Calculations on Re<sub>2</sub>OsCu (Cmcm) with r²SCAN yield a density ρ of 18.98 g/cm3, an energy of cohesion of 6.60 eV per atom and a density of states at the Fermi energy of 0.648 per eV per atom.

Calculations on Lu<sub>3</sub>Al<sub>5</sub>O<sub>12</sub> garnet with HSE yield a calculated E<sub>g</sub>^dir of 6.62 eV and a calculated fundamental gap including spin–orbit effects of 6.60 eV. Experiment gives it a band gap of 7.0 eV (garnet).

With r²SCAN, we obtain for the (111) surface of Y<sub>2</sub>Si<sub>3</sub> (Cmcm) a surface energy per unit area of 0.94 J/m^2.

With r²SCAN, we obtain for the (10-2) surface of Zn<sub>2</sub>Be<sub>3</sub>Te<sub>5</sub> (C2) a valence band maximum below the vacuum level of 5.50 eV.

Calculations on Cs<sub>2</sub>RbLuH<sub>6</sub> (I4/m) with r²SCAN yield a ΔE<sub>f</sub> of -0.39 eV per atom.

Calculations on Os<sub>3</sub>IrGaSi<sub>3</sub> (R3) with r2SCAN+rVV10 yield a density ρ of 14.01 g/cm3 and an energy of cohesion of 6.71 eV per atom.

Calculations on CaZn<sub>2</sub>P<sub>2</sub> (P-3m1) with r²SCAN yield a density ρ of 4.07 g/cm3, a ΔE vs. competing phases of -105 meV per atom and an energy of cohesion of 3.21 eV per atom.

Calculations on Ta<sub>2</sub>O<sub>5</sub> (Fm-3m) with HSEsol yield a calculated energy band gap of 4.76 eV. As measured, Ta2O5 (phase not stated) has a band gap of 4.0 eV (n-type).

Calculations on beta-PbO with vdW-DF3-opt2 yield an exfoliation energy of 18.1 meV/Å^2, an IP of the freestanding monolayer of 4.98 eV, an areal magnetization of an isolated monolayer of 0 μB per nm², a calculated ΔE (lowest direct gap − fundamental gap, free-standing 1L) of 0.05 eV and a calculated bulk-to-monolayer band-gap widening of 0.62 eV.

With r2SCAN+rVV10, we obtain for ordered Sn<sub>0.75</sub>Ge<sub>0.25</sub>Te (R3m) a density ρ of 6.25 g/cm3, a ΔE vs. competing phases of 19 meV per atom and an energy of cohesion of 3.27 eV per atom.

With r²SCAN, we obtain for matlockite-type DyOCl an elastic shear modulus of 40 GPa and a Young's modulus E of 103 GPa.

With HSE, we obtain for In<sub>2</sub>(CN<sub>2</sub>)<sub>3</sub> (R-3c) a calculated E<sub>g</sub>^dir of 3.38 eV, a calculated fundamental gap including spin–orbit effects of 3.38 eV, a density ρ of 3.73 g/cm3 and a ΔE vs. competing phases of 77 meV per atom.

With r²SCAN, we obtain for Zr2TaC2Sb2 (R-3m) a ΔE<sub>f</sub> of -0.69 eV per atom.

Calculations on W<sub>12</sub>Te<sub>2</sub>Se<sub>11</sub>S<sub>11</sub> (P31m) with HSE yield a calculated energy band gap of 1.00 eV.

Calculations on CoV2O4 (Fd-3m) with r²SCAN yield a magnetic moment of 0.14 μ_B/atom. Experimentally, it has a saturation moment per atom of 0.171 μB (spinel, 4 K).

With r2SCAN+rVV10, harmonic, we obtain for Si<sub>4</sub>B<sub>4</sub>O<sub>7</sub>N<sub>4</sub>H<sub>2</sub> (Pm) a lowest zone-centre optical mode frequency calculated with r2SCAN (negative if imaginary) of 20 cm^-1, a largest vibrational wavenumber at the Brillouin-zone centre (r2SCAN, LO shift omitted) of 2343 cm^-1, a softest cell-doubling zone-boundary phonon in r2SCAN (imaginary frequencies given as negative) of -20 cm^-1 and a highest phonon frequency calculated with r2SCAN of 2344 cm^-1.

With the study of a defect (r2SCAN+rVV10, against HSE06's band edges), we obtain for H<sub>i</sub> in LaBiSbI<sub>3</sub> (P3) a formation energy of the defect with the Fermi level at mid-gap, under growth conditions that favour it of 0.29 eV.

With r²SCAN, we obtain for La5NSe4 (I4/m) a magnetic moment of 0.00 μ_B/atom.

Calculations on Mg<sub>3</sub>ScN<sub>3</sub> (P6<sub>3</sub>/mmc) with r²SCAN yield a magnetic moment of 0.00 μ_B/atom.

With r²SCAN, we obtain for Ru<sub>3</sub>GaGe<sub>2</sub> (P2<sub>1</sub>2<sub>1</sub>2<sub>1</sub>) a magnetic moment of 0.00 μ_B/atom.

With r2SCAN+rVV10, we obtain for TiS<sub>2</sub> (Pnma) a compression modulus of 55 GPa. When TiS2 (P-3m1) is measured, the bulk modulus is 45.9 GPa (by x-ray diffraction under pressure).

Calculations on NbIr<sub>2</sub> (I4/mmm) (spin polarisation off) with r²SCAN yield a density ρ of 17.27 g/cm3, an energy of cohesion of 7.26 eV per atom and a density of states at the Fermi energy of 1.055 per eV per atom.

Calculations on Ba<sub>16</sub>GdSc<sub>15</sub>O<sub>40</sub> (P1) with r²SCAN yield an average volume per atom of 15.9 Å³/atom.

With r²SCAN, we obtain for the (001) surface of ZrTiSi (I4/mmm) a surface energy per unit area of 1.83 J/m^2.

Calculations on Ta<sub>4</sub>C<sub>3</sub> (P6<sub>3</sub>/mmc) (rich: C) with r²SCAN yield a surface energy γ of the lowest-energy face in its most stable termination at the carbon-rich limit of 2.76 J/m^2 and a WF of the most easily formed facet in its most stable termination at the carbon-rich chemical potential limit of 4.85 eV.

With r2SCAN+rVV10, we obtain for Ni<sub>11</sub>Ge<sub>3</sub>Se<sub>2</sub> (I4/mmm) a density ρ of 8.38 g/cm3, an energy of cohesion of 4.74 eV per atom and a density of states at the Fermi energy of 0.583 per eV per atom.

With r²SCAN, we obtain for Li<sub>4</sub>Ca<sub>4</sub>Si<sub>2</sub>S<sub>5</sub> (P-3m1) a ΔE<sub>f</sub> of -1.66 eV per atom.

With HSE, we obtain for Tl<sub>6</sub>La<sub>4</sub>TiTa<sub>4</sub>O<sub>21</sub> (P4/m) a calculated energy band gap of 3.07 eV.

Calculations on the (01-12) surface of Nb<sub>2</sub>C (P-3m1) with r2SCAN+rVV10 yield a surface energy per unit area of 3.00 J/m^2.

Calculations on the (10-1) surface of tau1-Fe<sub>3</sub>Al<sub>3</sub>Si<sub>2</sub> with r²SCAN (remark: on (10−1), N next to Al, H to Al and Fe) yield a kinetic barrier to dissociation of surface-bound NH<sub>3</sub> with the r2SCAN meta-GGA of 0.99 eV and a DFT-r2SCAN transition-state energy for bond cleavage in NH<sub>3</sub> of -0.33 eV.

With r²SCAN, we obtain for Zr₂AuN (Cmcm) a compression modulus of 180 GPa.

Calculations on Li<sub>3</sub>Al<sub>3</sub>Sb<sub>4</sub> (P-42m) with r2SCAN+rVV10 yield a magnetic moment of 0.00 μ_B/atom.